Calculated properties

The (11-20) face of AlB2P3 [P3m1] (8.5 Å film) was studied in HSEsol, where its ionization potential equals 5.6 eV.
Within PBE+D3(BJ), an isolated sheet of 1T-PtSe2 [P-3m1] (2 layers) is found to have an ionization potential of 4.8 eV.
When BaTe (cubic, Fm-3m) is measured, the ionisation energy is 4.8 eV (298 K, photoelectric threshold). Within PBE, the (110) face of NaCl-type BaTe (4.9 Å film) is found to have an ionization potential of 4.1 eV.
The (11-20) face of wurtzite MgTe (13.7 Å film) was studied in r2SCAN, where its ionization potential equals 6.2 eV.
Within revPBE, the (001) surface of KH [Fm-3m] (16.8 Å film) is found to have an ionization potential of 3.7 eV.
Within PBEsol, the (11-20) face of w-BN (5.1 Å film) is found to have an ionization potential of 6.6 eV.
The (0001) face of corundum-type Ga2O3 (4.5 Å film) was studied in PBEsol, where its ionization potential equals 6.2 eV.
The (100) surface of ZrO2 [Pca21] (10.5 Å film) was studied in PBEsol (remark: doubtful: a label or description may not fit the structure that was computed), where its ionization potential equals 7.3 eV.
Within PBEsol, the (11-20) face of Li2NbBiO6 [R-3] (5.3 Å film) is found to have an ionization potential of 6.8 eV.
A neutral vacancy on the Se sublattice (site 2 of 3) in a sheet of Ge4SSe3 (32-atom cell) was studied in HSE06 (remark: doubtful: the k-points may have missed a band edge, or a crossing of bands), where its ionization potential equals 4.7 eV.
Within r2SCAN+rVV10, the (11-20) face of PbCdSeTe [R3m] (4.3 Å film) is found to have an ionization potential of 5.3 eV.
Measurements on PbTe (Fm-3m) find an ionisation energy of 5 eV (photoemission threshold). The (001) face of rock-salt PbTe [Fm-3m] (9.7 Å film) was studied in HSE06@PBE, where its ionization potential equals 4.8 eV.
The (11-20) face of CdHgSSe [R3m] (6.4 Å film) was studied in r2SCAN, where its ionization potential equals 5.8 eV.
Within PBEsol, the (010) face of In2GaP2As [Imm2] (6.1 Å film) is found to have an ionization potential of 4.9 eV.
An isolated sheet of Janus PtSSe [P3m1] (1 layer) was studied in LDA (remark: doubtful), where its ionization potential equals 6.5 eV.
Within PBE+D3(BJ), an isolated sheet of Pt3SSe5 [R3] (1 layer) (remark: doubtful) is found to have an ionization potential of 5.9 eV.
The (010) face of Ge2BiSbTe5 [Cm] (12.1 Å film) was studied in PBEsol, where its ionization potential equals 4.6 eV.
Within LDA, the (100) face of t-HfO2 (3.6 Å film) is found to have an ionization potential of 6.4 eV.
Within LDA, the (110) face of Pb2SSe [P4/mmm] (12.0 Å film) is found to have an ionization potential of 4.7 eV.
In the lab, Sb2Se3 (orthorhombic, Pbnm setting, Pnma) shows an ionisation energy of 5.13 eV ((100) face, XPS valence band edge and secondary electron cut-off). Within LDA, a sheet of Sb2Se3 [Pnma] (1 layer) is found to have an ionization potential of 5.2 eV.
The (010) face of α-V2O5 (17.5 Å film) was studied in PBE, where its ionization potential equals 6.6 eV.
Within PBE, the (100) face of SnSi2Ge3 [I-4m2] (4.1 Å film, hydrogen-capped) is found to have an ionization potential of 4.7 eV.
Within RPBE+D3(BJ), an isolated sheet of tetradymite-type Sb2SeTe2 (2 layers) is found to have an ionization potential of 4.7 eV.
Measurements on In2O3 (Ia-3) find an ionisation energy of 8.15 eV. The (10-11) face of corundum-type In2O3 [R-3c] (6.9 Å film) was studied in PBE, where its ionization potential equals 7.8 eV.